First-principles data

compound & space group & system & experiment & method & remark & result \\
\hline
rock-salt SnTe & Fm-3m, cubic & - & density = 6.445 g/cm³ (cubic, 298 K), a = 6.28 Å (cubic) & GGA-PBE & - & density 6.259 g/cm3; mean nearest-neighbour (NN) spacing 3.197 Å; a 6.394 Å; mean Sn-site bond distance (CN = 6) 3.197 Å \\
ordered Cd0.5Zn0.5S0.5Se0.5 & P3m1, trigonal & - & - & GGA-PBE & - & density 4.838 g/cm3; mean nearest-neighbour (NN) spacing 2.476 Å; a 4.102 Å; c-axis lattice parameter 27.21 Å; mean Cd-site bond distance (CN = 4) 2.603 Å \\
Co3Ge2SiTi3 & P-62c, hexagonal & - & - & GGA-PBE & - & density 6.739 g/cm3; mean nearest-neighbour (NN) spacing 2.432 Å; a 6.108 Å; c-axis lattice parameter 7.531 Å \\
CrMoN2 & P-3m1, trigonal & P-3m1 order with 62% unlike pairs & - & GGA-PBE & doubtful: the cells may differ in a second way, such as a distortion that only some of them made, so their differences needn't come from the stated change & density 7.957 g/cm3; mean nearest-neighbour (NN) spacing 2.085 Å; a 5.591 Å; c-axis lattice parameter 5.426 Å \\
Ge2Ni2O5 & P-3m1 & - & - & rev-vdW-DF2 & - & density 5.269 g/cm3; mean nearest-neighbour (NN) spacing 1.955 Å; a 3.135 Å; c-axis lattice parameter 12.69 Å; mean Ni-site bond distance (CN = 6) 2.371 Å \\
chalcopyrite CuGaS2 & I-42d & - & density = 4.35 g/cm³ (gallite, calculated from X-ray cell), a = 5.347, c = 10.474 Å (chalcopyrite, 298 K) & GGA-PBE & - & density 4.213 g/cm3; mean nearest-neighbour (NN) spacing 2.324 Å; a 5.395 Å; c-axis lattice parameter 10.69 Å; mean Ga-site bond distance (CN = 4) 2.339 Å \\
GaZr2 & I4/mcm, tetragonal & - & a = 6.712, c = 5.443 Å (CuAl2 type) & GGA-PBEsol & - & density 7.074 g/cm3; mean nearest-neighbour (NN) spacing 2.799 Å; a 6.623 Å; c-axis lattice parameter 5.398 Å; mean Ga-site bond distance (CN = 10) 2.820 Å \\
WO3 & Pm-3m & +0.8% biaxial strain in the (110) plane & unstrained WO3 (P21/c): density = 7.16 g/cm³ (specific gravity) & DFT-LDA & - & density 7.152 g/cm3; mean nearest-neighbour (NN) spacing 1.887 Å; ε_zz (z normal to the (110) plane) -0.624 % \\
O4VW & Pc, monoclinic & - & - & GGA-PBEsol & - & density 7.988 g/cm3; mean nearest-neighbour (NN) spacing 1.918 Å; a 5.447 Å; b-axis length 4.733 Å; c-axis lattice parameter 5.518 Å; conventional unit cell angle β 119.1 degrees \\
Be & P63/mmc, hexagonal & - & density = 1850 kg/m³ (at STP), a = 2.286, c = 3.589 Å (hcp, single crystal, 300 K, single-crystal energy-dispersive XRD) & GGA-PBE & - & density 1.890 g/cm3; mean nearest-neighbour (NN) spacing 2.209 Å; a 2.267 Å; c-axis lattice parameter 3.559 Å; mean Be-site bond distance (CN = 12) 2.238 Å \\
As3BiGa3In & Amm2, orthorhombic & - & - & GGA-PBEsol & - & density 6.015 g/cm3; mean nearest-neighbour (NN) spacing 2.503 Å; a 4.187 Å; b-axis length 8.405 Å; c-axis lattice parameter 11.89 Å; mean Bi-site bond distance (CN = 4) 2.683 Å \\
CuAu-ordered Ga2PAs & P-4m2 & - & - & GGA-PBE & - & density 4.581 g/cm3; mean nearest-neighbour (NN) spacing 2.421 Å; a 3.977 Å; c-axis lattice parameter 5.624 Å; mean Ga-site bond distance (CN = 4) 2.436 Å \\
HgPbSSe & R3m, rhombohedral & - & - & DFT-LDA & - & density 7.124 g/cm3; mean nearest-neighbour (NN) spacing 2.644 Å; a 4.176 Å; c-axis lattice parameter 24.02 Å; mean Pb-site bond distance (CN = 4) 2.900 Å \\
Ta3VS10 & Pmm2 & - & - & GGA-PBE & - & density 4.904 g/cm3; mean nearest-neighbour (NN) spacing 2.318 Å; a 4.618 Å; b-axis length 8.867 Å; c-axis lattice parameter 7.562 Å; mean first-shell distance at the S site 2.384 Å \\
AlVO2Se2 & P-6m2 & - & - & PBE+D3(BJ) & - & density 5.086 g/cm3; mean nearest-neighbour (NN) spacing 2.364 Å; a 2.767 Å; c-axis lattice parameter 13.19 Å; mean Al-site bond distance (CN = 12) 2.912 Å \\
O6OsTc & P4/mmm, tetragonal & - & - & GGA-PBEsol & - & density 6.138 g/cm3; a 5.279 Å; c-axis lattice parameter 3.729 Å; mean Os-site bond distance (CN = 6) 1.873 Å \\